First-principles data

BaLaZnNbO6 (P1, No. 1); LDA (remark: doubtful); hole conductivity effective mass (directional harmonic mean): 0.907 m0
CoPtSi2 (Pmn21, No. 31); SevenNet-l3i5 (machine-learned potential) (remark: without LO-TO splitting); highest optical phonon frequency at Γ: 395 cm-1
CoCuAu8 (Cmmm, No. 65); GGA-PBEsol (remark: not the ground state); bulk modulus K: 174 GPa
Na2RhO2F (P-3m1); GGA-PBEsol; elastic constant C33: 137.1 GPa; elastic constant C44: 49.60 GPa; Poisson's ratio (Hill): 0.255; longitudinal sound velocity v_l (polycrystalline): 5.972 km s⁻¹; isotropic aggregate V_S: 3.425 km s⁻¹; θ_D from the mean sound velocity: 507.6 K
YbIn2Sb2 (P-3m1), on the lattice of YbCd2Sb2; PBEsol+SOC; DOS near E_F (about ±0.2 eV): 0.464 states/eV per atom
MnFeAl (P4/nmm, No. 129); optB88-vdW+SOC; total magnetic moment per atom: 0.6 μB per atom
Sn5S2Te3 (Cm, No. 8), biaxially strained by -2% in the (001) plane; GGA-PBEsol (remark: doubtful: differences from other cells or methods may come from unequal k-meshes, smearings or other settings); lowest ω_opt(Γ) (< 0 if imaginary): 36.15 cm-1
Rb2FeIr3As4 (C222); GGA-PBEsol; DOS near E_F (about ±0.4 eV): 0.265 states/eV per atom; shear modulus (VRH average): 35.58 GPa; VRH Young's modulus: 87.95 GPa; highest Γ-point phonon frequency of the simulation cell: 294.1 cm-1; Poisson's ratio (Hill): 0.236; longitudinal sound velocity v_l (polycrystalline): 3.491 km s⁻¹
CsRbS (P42/mmc, No. 131); r²SCAN; formation enthalpy: -1.2 eV atom⁻¹
RbKAs2F8 (C2, No. 5); LDA (remark: doubtful: it includes the strain energy of another functional's geometry); ΔE_mix vs. C2 KAsF4 and C2 RbAsF4: 0.426 meV atom⁻¹
HfCuNiAl (F-43m, No. 216), at the lattice parameters of HfPdNiAl; TPSS; DOS near E_F (about ±0.2 eV): 0.462 states/eV per atom; average Fermi velocity: 4.108 10⁵ m/s; largest on-site spin moment: 0.000 μ_B
Cs2PtCl2Br2 (Pmm2, No. 25); LDA (remark: doubtful); hole conductivity effective mass (directional harmonic mean): 4.271 m0
NaGaGeSe3S (P1, No. 1); GGA-PBEsol; theoretical electronic band gap: 2.1 eV
orthorhombic LaScO3 (Pnma); GGA-PBEsol; lowest ω_opt(Γ) (< 0 if imaginary): 90.20 cm-1; average ε_∞: 5.077; polarization-averaged long-wavelength refractive index: 2.253; vs measured: LaScO3 (Pnma): refractive index = 2.15 (film, ellipsometry at 400 nm)
Pb2AuI7 (P-1); MACE-MPA-0+D3(BJ) (machine-learned potential); mean atomic volume: 39 A^3/atom
SrNiSi2 (R-3m); r²SCAN; DOS near E_F (about ±0.2 eV): 0.298 states/eV per atom; average Fermi velocity: 6.521 10⁵ m/s; intraband plasma frequency ω_p (isotropic average): 4.497 eV; in-plane Drude plasma frequency: 4.993 eV; Drude plasma energy ħω_p along the c axis: 3.286 eV; mean ρ_0 × λ over crystal directions: 17.87 10⁻¹⁶ Ω m²
CsK2Rb2F5 (C2/m, No. 12), uniaxial strain ε = -1% along [001]; GGA-PBEsol; E(ε) − E(0): 0.191 meV atom⁻¹; σ_uniaxial (tensile > 0): -0.281 GPa
Co3Si (P63/mmc, No. 194), biaxially strained by +1% in the (10-10) plane; PET-MAD-S 1.6 (machine-learned potential) (remark: without LO-TO splitting); highest optical phonon frequency at Γ: 369 cm-1
Sc4La3BiO12 (P1, No. 1); GGA-PBEsol; average distance from La to its 4 nearest neighbors: 2.423 Å
TaRh (Pmma, No. 51); HSE; theoretical electronic band gap: 0.0 eV; vs measured: TaRh (phase not stated): band gap = 0 eV (a metal, no gap)
Re3SnGe2 (P6/mmm, No. 191); HSE (remark: doubtful: it includes the strain energy of another functional's geometry); formation enthalpy: 0.4 eV atom⁻¹
BaHfN2 (I-42d, No. 122); GGA-PBEsol; theoretical electronic band gap: 2.2 eV; vs measured: BaHfN2 (P4/nmm): band gap = 2.17 eV (polycrystal, optical absorption edge)
KLi2AsBr6 (R-3, No. 148); GGA-PBEsol; lowest ω_opt(Γ) (< 0 if imaginary): 56.42 cm-1; average ε_∞: 3.670; polarization-averaged long-wavelength refractive index: 1.916; signed birefringence (n_ε − n_ω): -0.295
MoWO4 (P-421m, No. 113); LDA; formation enthalpy: -2.4 eV atom⁻¹